rev-vdW-DF2 predicts that orthorhombic AuBiH$_4$ (space group Cmmm, No. 65) has a cell length a of 6.649 Å, a b-axis lattice constant of 7.428 Å, a lattice constant c of 3.162 Å, a volumetric mass density of 8.720 g/cc, a mean nearest-neighbour (NN) spacing of 1.874 Å and a shortest bond length from Au to its first coordination sphere of 1.721 Å. GFN1-xTB (tight binding) predicts that fluorite-type nickel disilicide ([001] axis strained uniaxially by +1.2%) has a volume of 15 A^3/atom. Experimentally, unstrained NiSi2 (Fm-3m) has a volume of 13.17 Å³/atom (diffraction). DFT-LDA predicts that Mg7La (space group P4/mmm) (+1% biaxial strain in the (001) plane) has a theoretical E$_{gap}$ of 0.0 eV. DFT (PBEsol) predicts that a sheet of ZrPtSSe$_3$ has a theoretical minimum direct band gap of 0.777 eV. DFT (PBE) gives monoclinic Pt$_2$GeSi (space group P2$_1$/m, No. 11) an average DOS within approximately ±0.2 eV of the Fermi level of 0.265 states/eV per atom. DFT (PBEsol) gives rhombohedral Ti$_3$NbN$_4$ (space group R$\bar{3}$m, No. 166) (+4.5% isotropic strain within the (0001) plane) a cell length a of 3.130 Å, a lattice constant c of 57.14 Å, a volumetric mass density of 6.013 g/cc, a mean nearest-neighbour (NN) spacing of 2.154 Å, a shortest bond length from Nb to its first coordination sphere of 2.202 Å and a longest Nb bond length in the first coordination shell of 2.207 Å. DFT (PBEsol) gives tetragonal KNaAl$_2$Te$_4$ (space group I422, No. 97) ([001] axis strained uniaxially by -1.5%) (remark: without LO-TO splitting) a highest-frequency Γ mode without LO–TO splitting of 339 1/cm. DFT (PBE) predicts that rhombohedral FePt$_2$Ni$_4$ (space group R$\bar{3}$m, No. 166) (-2.4% isotropic strain within the (0001) plane) has a net spin moment of 0.8 μB/atom. DFT-LDA predicts that 8H-zinc sulphide (space group P6$_3$mc, No. 186) ([0001] axis strained uniaxially by +1.5%) has a theoretical E$_{gap}$ of 2.3 eV. In experiments on unstrained ZnS (8H, P63mc), the band gap is 3.83 eV. r2SCAN meta-GGA predicts that cubic BaZrO3 (space group Pm-3m) (started as Pm-3m) (remark: without LO-TO splitting) has a highest-frequency Γ mode without LO–TO splitting of 495 1/cm. In the lab, BaZrO3 (Pm-3m) shows a highest zone-centre phonon of 516 cm⁻¹ (cubic perovskite, single crystal, infrared reflectivity with Kramers-Kronig analysis). DFT (PBEsol) predicts that trigonal GeSi$_2$ (space group P$\bar{3}$m1, No. 164) ([1$\bar{1}$00] axis strained uniaxially by +1.2%) has a mean lateral strain ε$_{lat}$ of -0.246 %. DFT (PBE) gives tetragonal LiBiZr$_2$O$_6$ (space group P4/mmm, No. 123) (remark: without LO-TO splitting) a highest-frequency Γ mode without LO–TO splitting of 750 1/cm. DFT-LDA predicts that tetragonal BaCaHfTiO$_6$ (space group I$\bar{4}$, No. 82) ((001)-plane biaxial strain: -4.5%, cell clamped out of plane) has a mean nearest-neighbour (NN) spacing of 2.029 Å, a shortest bond length from Ti to its first coordination sphere of 1.883 Å and a longest Ti bond length in the first coordination shell of 1.970 Å. DFT (PBE) gives ordered In0.5Ga0.5AlO3 (space group Cm) a volume of 11 A^3/atom. r2SCAN meta-GGA gives B2NAs (space group C2/m) an average DOS within approximately ±0.2 eV of the Fermi level of 0.135 states/eV per atom. PET-OMat-S (machine-learned potential) gives Ba2FeTaO6 (space group P4/mmm) (remark: not the ground state) a Voigt–Reuss–Hill shear modulus of 91.59 GPa, an isotropic Young's modulus in the Voigt–Reuss–Hill (VRH) scheme of 226.2 GPa, a second-order elastic constant C$_{11}$ of 290.9 GPa, a second-order elastic constant C$_{12}$ of 91.03 GPa, a second-order elastic constant C$_{13}$ of 86.72 GPa and a second-order elastic constant C$_{33}$ of 194.2 GPa. PBE+D3(BJ) gives MoOS (space group P4/nmm) a formation enthalpy of -0.9 eV per atom. DFT (PBE) gives tetragonal BaPd$_2$P$_2$ (space group P4/mmm, No. 123) (at 2 GPa) an average DOS within approximately ±0.2 eV of the Fermi level of 0.287 states/eV per atom. DFT-LDA gives fluorite-type tin dioxide an average DOS within approximately ±0.2 eV of the Fermi level of 0.050 states/eV per atom. MACE-MPA-0+D3(BJ) (machine-learned potential) predicts that LuScTa2Se8 (space group Cm) has a volume of 25 A^3/atom. DFT (PBE) gives tetragonal Fe$_2$CoPd (space group P4/mmm, No. 123) ([100] axis strained uniaxially by +0.8%) an average DOS within approximately ±0.2 eV of the Fermi level of 0.711 states/eV per atom, an average electron speed at the Fermi level of 3.380 10⁵ m/s, a DOS spin polarization near E$_F$ of -59.85 %, a highest spin magnetic moment among all atomic sites of 2.878 μ_B, a strain energy E$_s$ of 0.379 meV atom⁻¹ and a uniaxial stress (+ tensile, − compressive) of 1.389 GPa. DFT (PBEsol) predicts that hexagonal Co$_2$Si (dicobalt silicide) (space group P6$_3$/mmc, No. 194) (at 16 GPa) has an average DOS within approximately ±0.2 eV of the Fermi level of 0.765 states/eV per atom. MACE-MPA-0 (machine-learned potential) predicts that In4P2AsSb (space group P-4m2) (-1.5% biaxial strain in the (001) plane) has a volume of 29 A^3/atom. DFT-LDA predicts that hexagonal nickel(II) telluride (remark: doubtful: it includes the strain energy of another functional's geometry) has a formation enthalpy of -0.2 eV per atom. In experiments on it, the formation enthalpy is -35.6 kJ/mol (hexagonal, 298 K).